First-principles data

rev-vdW-DF2 gives Ge2BiSb3Te8 [Pm] ((001) plane strained biaxially by +2%) a lattice constant a of 7.606 Å, a lattice constant b of 4.380 Å, a lattice constant c of 13.76 Å, a density of 6.419 g/cm³, a mean distance to the nearest neighbour of 3.004 Å and a shortest distance from Ge to its first shell of neighbours of 2.872 Å.

PBE+U gives CaHgFeF6 [P-31c] a lattice constant a of 5.858 Å and a lattice constant c of 9.473 Å.

PBE+D3(BJ) gives trigonal Te [P3_121] a lattice constant a of 4.313 Å, a lattice constant c of 5.968 Å, a density of 6.610 g/cm³, a mean distance to the nearest neighbour of 2.917 Å, a shortest distance from Te to its first shell of neighbours of 2.917 Å and a longest distance from Te to its first shell of neighbours of 2.917 Å. In experiments on it, a = 4.45, c = 5.91 Å (hexagonal (trigonal symmetry)) and the density is 6.24 g/cm³ (hexagonal-rhombohedral, 293 K).

LDA gives Ca4P2O [I4/mmm] ((110) plane strained biaxially by +2.25%) a lattice constant a of 4.431 Å, a lattice constant c of 15.06 Å, a density of 2.678 g/cm³, a mean distance to the nearest neighbour of 2.516 Å, a shortest distance from O to its first shell of neighbours of 2.215 Å and a longest distance from O to its first shell of neighbours of 2.215 Å. Experiment gives unstrained Ca4P2O (I4/mmm) a = 4.497 Å.

PBE+U predicts that CdZnFe4O8 [Pmmn] has a lattice constant a of 6.020 Å, a lattice constant b of 10.67 Å and a lattice constant c of 5.195 Å.

PBE predicts that LiC [Immm] ((001) plane strained biaxially by +2%) has a lattice constant a of 3.701 Å, a lattice constant b of 4.927 Å, a lattice constant c of 5.337 Å, a density of 1.294 g/cm³, a mean distance to the nearest neighbour of 1.745 Å and a shortest distance from C to its first shell of neighbours of 1.260 Å. Experiment gives LiC (Immm) a = 3.652, b = 4.831, c = 5.434 Å (diffraction, on the paper's own axes). Experiment gives unstrained LiC (orthorhombic, Immm) a density of 1.3 g/cm³.

PBE predicts that Pd3VCrBi4 [P6_3/mmc] has a lattice constant a of 8.934 Å and a lattice constant c of 5.583 Å.

r2SCAN+rVV10 gives 1T-PtS2 [P-3m1] a lattice constant a of 3.555 Å, a lattice constant c of 5.127 Å, a density of 7.671 g/cm³ and a mean distance to the nearest neighbour of 2.390 Å. Measurements on it find a = 3.543, c = 5.039 Å (Cd(OH)2 type, 293 K, X-ray powder diffraction) and a density of 7.85 g/cm³ (300 K).

PBE predicts that TiWRuCu [P4mm] has a lattice constant a of 3.143 Å, a lattice constant c of 5.917 Å, a density of 11.26 g/cm³ and a mean distance to the nearest neighbour of 2.609 Å.

PBEsol gives InBN2 [R3m] (under 2.5 GPa) a lattice constant a of 3.026 Å, a lattice constant c of 15.47 Å, a density of 6.240 g/cm³, a mean distance to the nearest neighbour of 1.693 Å, a shortest distance from N to its first shell of neighbours of 1.448 Å and a longest distance from N to its first shell of neighbours of 1.822 Å.

PBE predicts that Pb6SSe2Te3 [C2] has a lattice constant a of 7.791 Å, a lattice constant b of 13.61 Å, a lattice constant c of 7.797 Å, a density of 7.747 g/cm³, a mean distance to the nearest neighbour of 3.042 Å and a β of the conventional cell of 109.6 °.

PBE predicts that LaLuAl2O6 [P4/mmm] (under 6 GPa) has a lattice constant a of 5.254 Å, a lattice constant c of 3.697 Å, a density of 7.547 g/cm³, a mean distance to the nearest neighbour of 2.004 Å, a shortest distance from La to its first shell of neighbours of 2.627 Å and a longest distance from La to its first shell of neighbours of 2.656 Å.